We ran PBEsol on AgBr in F-43m and found that its shear modulus (VRH average) is 4.00 GPa, its VRH-averaged elastic modulus E is 11.57 GPa, its C11 is 39.31 GPa, its C12 is 35.38 GPa, its C44 is 6.40 GPa and its Γ-point frequency of the computational cell's topmost phonon branch is 141.2 cm⁻¹. In the lab, AgBr (Fm-3m) shows a shear modulus of 8.8 GPa and a Young's modulus of 24.7 GPa.
When GaSF in R3m (at 8 GPa) is calculated with CHGNet 0.3.0+D3(BJ) (machine-learned potential) (remark: without LO-TO splitting), the highest-frequency Γ mode without LO–TO splitting is 652 cm⁻¹.
When ZrCoPtZn in F-43m is calculated with LDA, the DOS within ~0.2 eV of EF is 0.669 states/eV per atom, the Fermi-surface average of vF is 3.504 10⁵ m/s, the near-EF spin polarization is -3.98 % and the largest atomic spin magnetic moment is 0.717 Bohr magnetons.
When SiCO4 in C222_1 is calculated with r2SCAN, the conduction-band effective mass is 0.54 mₑ.
When ordered Ga0.5Al0.5N in P4/nmm (applied [110]–[001] shear of +1.5%) is calculated with r2SCAN, the calculated band gap is 2.63 eV.
We ran mBEEF on LaCo2Ge2 in I4/mmm (at the lattice parameters of LaAu2Ge2) and found that its total magnetic moment per atom is 0.56 Bohr magnetons per atom.
When wurtzite zinc selenide ((10-10)-plane biaxial strain: -4.5%, cell clamped out of plane) is calculated with r2SCAN, the lowest zone-center optical phonon frequency (negative if imaginary) is 42.23 cm⁻¹, the average ε∞ is 6.274 and the long-wavelength index of refraction (isotropic average) is 2.505. Experiment gives unstrained ZnSe (F-43m) an electronic permittivity of 6.2 and a refractive index of 2.4 (infrared).
We ran GFN1-xTB (tight binding) on niobium disulfide in R-3m and found that its volume per atom is 16.1 Å³/atom.
When TiTa2Sb in P4_2/mmc is calculated with BEEF-vdW, the volume per atom is 18.4 Å³/atom.
When Al2B2N2SbAs in Cm is calculated with r2SCAN, the DOS within ~0.2 eV of EF is 0.029 states/eV per atom.
When ZnGaAlO4 in I-4 is calculated with MS-PBEl (remark: doubtful: it includes the strain energy of another functional's geometry), the E_f is -2.04 eV atom⁻¹.
We ran rVV10 on Pt3NbSe2Te6 in P3m1 (remark: without LO-TO splitting) and found that its highest-frequency Γ mode without LO–TO splitting is 226 cm⁻¹.
When Ag2HgSiSeTe3 in Cm is calculated with LDA, the E_f is -0.08 eV atom⁻¹.
When AgPS in Pnma (biaxially strained by -1.2% in the (001) plane) is calculated with r2SCAN, the unit-cell parameter a is 11.85 Å, the lattice parameter b is 3.499 Å, the lattice parameter c is 5.950 Å, the D_calc is 4.601 g/cm3, the avg. NN distance rNN is 2.182 Å and the smallest first-neighbour distance of phosphorus is 2.070 Å.
When TaMo5 in P4/mmm is calculated with r2SCAN, the unit-cell parameter a is 3.171 Å, the lattice parameter c is 9.539 Å, the D_calc is 11.44 g/cm3 and the avg. NN distance rNN is 2.737 Å.
When Sr2PtCuAs2 in P-6m2 is calculated with HSE06, the C33 is 94.99 GPa, the C44 is 31.92 GPa, the Poisson's ratio (Voigt–Reuss–Hill average) is 0.269, the aggregate compressional wave velocity VP is 4.153 km s⁻¹, the vt (polycrystal) is 2.335 km s⁻¹ and the elastic-constant Debye temperature TD is 271.1 K.